Computed values

GGA-PBE predicts that the (100) surface of Zn3Ge (space group I4/mmm) (6.0 Å film) has a specific surface energy of 0.65 J/m^2. GGA-PBEsol predicts that a (100)-oriented surface of orthorhombic LiSiNO (space group Pca21, no. 29) (d_slab = 7.9 Å) (remark: doubtful: it includes the strain energy of another functional's geometry) has a specific surface energy of 1.64 J/m^2. revPBE+D3(BJ) gives cubic aluminium arsenide a maximum phonon frequency at Γ (simulation cell) of 396.7 cm^-1. optB88-vdW gives fcc metallic silver a bulk modulus K of 91 GPa. Experimentally, it has a bulk modulus of 101 GPa. r²SCAN predicts that the (11-20) surface of wurtzite InN (space group P63mc) (7.2 Å film) has a CBM depth below vacuum of 4.81 eV. When InN (P63mc) is measured, the electron affinity is 5.8 eV (approximate value). HSE06@PBE predicts that Zn2STe (space group R3m) has a calculated direct gap Eg,dir of 1.136 eV. r²SCAN gives a (111)-oriented surface of diamond cubic elemental silicon (12.6 Å thick hydrogen-passivated film) an IP of 4.93 eV. PBE+D3(BJ) predicts that rhombohedral GaInS2 (space group R3m, no. 160) has a single-crystal elastic constant C13 of 11.50 GPa, a single-crystal elastic constant C33 of 36.42 GPa and a single-crystal elastic constant C44 of 11.59 GPa. GGA-PBE predicts that rhombohedral CrAgTe2 (space group R3m, no. 160) has a maximum site-projected spin moment of 3.040 μB. PBE+D3(BJ) gives a neutral V_Se center (site 1 of 2) in trigonal Pt3S2Se4 (space group P-3m1, no. 164) (36 atoms/cell) (remark: doubtful: the average over energy may be far from the value at the Fermi level itself, and can even change the other way) a density of electronic states g(E) within roughly 0.4 eV on either side of the Fermi level of 0.246 states/eV per atom. GGA-PBE gives the (11-20) surface of FePt2Ni4 (space group R-3m) (5.3 Å film) a specific surface energy of 1.95 J/m^2. SevenNet-l3i5 (machine-learned potential) gives orthorhombic Al3As2P (space group Cmc21, no. 36) a bulk modulus K of 74 GPa. r²SCAN gives a P_C center (next to 6 W) in trigonal W3TiC2N2 (space group P3m1, no. 156) (1 in every 8 substituted) (remark: doubtful: it includes the strain energy of another functional's geometry) a substitution energy E_sub of 2.19 eV. GGA-PBEsol predicts that Au substituting for Cd in CdPtF6 (space group R-3) (1 in 4) has a net magnetic moment of the simulation cell (spin only) of 1 μB and a maximum site-projected spin moment of 0.437 μB. GGA-PBE gives 2H-zinc monosulfide an average high-frequency dielectric constant of 5.847, a directionally averaged long-wavelength refractive index of 2.418 and an optical anisotropy Δn (ne − no) of 0.024. When ZnS (phase not stated) is measured, the refractive index is 2.356 (298 K). When ZnS (wurtzite, P63mc) is measured, the size of the birefringence is 0.02. When ZnS (zinc blende, F-43m) is measured, the electronic permittivity is 5.1. GGA-PBE gives monoclinic Ca4SeS3O12 (space group Pm, no. 6) an E_form of -2.07 eV atom⁻¹.